r²SCAN gives ZrNi2Si2 [I4/mmm] (+6.75% shear strain between [100] and [001]) a DOS within ~0.2 eV of EF of 0.540 states/eV per atom, an elastic strain energy of 20.16 meV/atom and a τ_shear of 7.093 GPa.
GGA-PBEsol gives FeB-type manganese monoboride (-0.75% axial strain in the [010] direction) a DOS within ~0.2 eV of EF of 0.608 states/eV per atom, an electron spin polarization in an energy window around EF of 32.78 %, a highest spin moment of any atom of 1.823 μB, an elastic strain energy of 0.650 meV/atom and a tension-positive uniaxial stress of -3.357 GPa.
HSE06 predicts that MgSnSe2 [P4/mmm] (on the lattice of MgPbSe2) has a DOS within ~0.2 eV of EF of 0.033 states/eV per atom.
GGA-PBEsol gives Zr4Pd5In [P4/mmm] (-1% axial strain in the [110] direction) a DOS within ~0.2 eV of EF of 0.984 states/eV per atom, an elastic strain energy of 0.274 meV/atom and a tension-positive uniaxial stress of -0.117 GPa.
r²SCAN predicts that BaMgNi5P2 [P4/mmm] (+1% axial strain in the [110] direction) has a DOS within ~0.2 eV of EF of 0.622 states/eV per atom, an elastic strain energy of 0.015 meV/atom and a tension-positive uniaxial stress of 0.150 GPa.
HSE06 gives HfTiNbPb [P4mm] a DOS within ~0.2 eV of EF of 0.440 states/eV per atom, a mean magnitude of the group velocity on the Fermi surface of 5.202 10⁵ m/s, a GH of 56.96 GPa, a Hill-averaged Young's modulus of 148.3 GPa, a C11 of 185.4 GPa and a C12 of 109.2 GPa.
r²SCAN gives Ti4C3Bi [R-3m] a DOS within ~0.2 eV of EF of 0.677 states/eV per atom.
r²SCAN predicts that TaIr2 [Cmmm] (-4.5% axial strain in the [100] direction) has a DOS within ~0.2 eV of EF of 0.445 states/eV per atom, an elastic strain energy of 32.94 meV/atom and a tension-positive uniaxial stress of -14.70 GPa.
LDA predicts that Ru5Co3PtNi [P4mm] (on the lattice of Fe5Co3PtNi) has a DOS within ~0.2 eV of EF of 1.315 states/eV per atom, an electron spin polarization in an energy window around EF of -16.03 % and a highest spin moment of any atom of 0.833 μB.
GGA-PBEsol gives Ba2InBi5 [I4mm] (-1.2% axial strain in the [110] direction) a DOS within ~0.2 eV of EF of 0.589 states/eV per atom, an elastic strain energy of 0.441 meV/atom and a tension-positive uniaxial stress of -0.372 GPa.
r²SCAN gives CuAl [Pm-3m] a DOS within ~0.2 eV of EF of 0.288 states/eV per atom, a mean magnitude of the group velocity on the Fermi surface of 8.702 10⁵ m/s and a ΔE relative to Cmcm of 14.36 meV/atom.
SOGGA gives InB3NP3 [Pm] a DOS within ~0.2 eV of EF of 0.193 states/eV per atom.
OFR2 predicts that Au6In [R-3] (under an applied pressure of 5 GPa) has a DOS within ~0.2 eV of EF of 0.319 states/eV per atom.
GGA-PBEsol gives Sc2Cr2CSi2 [C2/m] (+3% axial strain in the [001] direction) a DOS within ~0.2 eV of EF of 0.398 states/eV per atom, an elastic strain energy of 5.826 meV/atom and a tension-positive uniaxial stress of 4.520 GPa.
PBEsol+D3(BJ) predicts that rhombohedral elemental bismuth (+1.5% axial strain in the [11-20] direction) (remark: doubtful: the k-mesh, or the interpolation on it, may be too coarse) has a DOS within ~0.2 eV of EF of 0.110 states/eV per atom.
TASK gives A15 Nb3Al [Pm-3n] (-1.5% uniaxial strain along [001], other dimensions held) a DOS within ~0.2 eV of EF of 1.276 states/eV per atom.
GGA-PBEsol gives Cu4Zn3 [Immm] a DOS within ~0.2 eV of EF of 0.267 states/eV per atom, a GH of 43.61 GPa, a Hill-averaged Young's modulus of 118.6 GPa, a polycrystalline Poisson's ratio ν (Hill average) of 0.360, an aggregate compressional wave velocity VP of 4.757 km s⁻¹ and a transverse acoustic velocity vT in polycrystalline form of 2.227 km s⁻¹.
r²SCAN gives MoRh [Cmmm] (on the lattice of NbRh) a DOS within ~0.2 eV of EF of 0.892 states/eV per atom and a mean magnitude of the group velocity on the Fermi surface of 3.533 10⁵ m/s.
GGA-PBEsol gives niobium gallium carbide MAX phase (+0.8% axial strain in the [11-20] direction) a DOS within ~0.2 eV of EF of 0.431 states/eV per atom, an elastic strain energy of 0.735 meV/atom and a tension-positive uniaxial stress of 2.086 GPa.
OFR2 gives Nb2CSe2 [R-3m] ((0001) in-plane biaxial strain of +2%, no out-of-plane cell relaxation) (remark: doubtful: the average over energy may be far from the value at the Fermi level itself, and can even change the other way) a DOS within ~0.2 eV of EF of 0.256 states/eV per atom.
LDA (VWN) predicts that V2Se [P4/nmm] (+2.4% uniaxial strain along [001]) has a DOS within ~0.2 eV of EF of 0.859 states/eV per atom.
HSE06 gives LaIrPdSb2 [P4/nmm] (-4.5% axial strain in the [001] direction) a DOS within ~0.2 eV of EF of 0.337 states/eV per atom.
In experiments on PrVO3 (P21/c), the ordered moment is 1.62 μB (single crystal, for Pr, 10 K, single-crystal neutron diffraction). GGA-PBEsol predicts that PrVO3 [Pm-3m] has a DOS within ~0.2 eV of EF of 1.794 states/eV per atom, an electron spin polarization in an energy window around EF of 77.81 % and a highest spin moment of any atom of 2.124 μB.
r2SCAN+SOC predicts that Ti2BAs [Cmcm] has a DOS within ~0.2 eV of EF of 0.431 states/eV per atom.
r²SCAN predicts that NbTiIr6 [P-6m2] has a DOS within ~0.2 eV of EF of 0.492 states/eV per atom.
r²SCAN predicts that CaNi2As2 [P4/nmm] (remark: doubtful) has a DOS within ~0.2 eV of EF of 0.583 states/eV per atom.
HSEsol predicts that Pt4MgGa5 [Cm] (uniaxial [001] strain of +2%, laterally clamped) has a DOS within ~0.2 eV of EF of 0.218 states/eV per atom, an elastic strain energy of 4.421 meV/atom and a tension-positive uniaxial stress of 4.219 GPa.
AM05 gives Pt2RhAl3 [P4/mmm] a DOS within ~0.2 eV of EF of 0.378 states/eV per atom.
M11-L gives VAu [P4/mmm] a DOS within ~0.2 eV of EF of 1.416 states/eV per atom and a mean magnitude of the group velocity on the Fermi surface of 3.089 10⁵ m/s.
HSE06 gives InAl4N2As3 [I-4m2] a DOS within ~0.2 eV of EF of 0.074 states/eV per atom.
WC gives ordered SrZn1.5Cd2.5 [P-4m2] (lattice parameters set to Sr2Zn3Al5 values) (remark: doubtful) a DOS within ~0.2 eV of EF of 0.494 states/eV per atom.
HSE06 gives Mg2Sc6O [Fm-3m] a DOS within ~0.2 eV of EF of 0.701 states/eV per atom.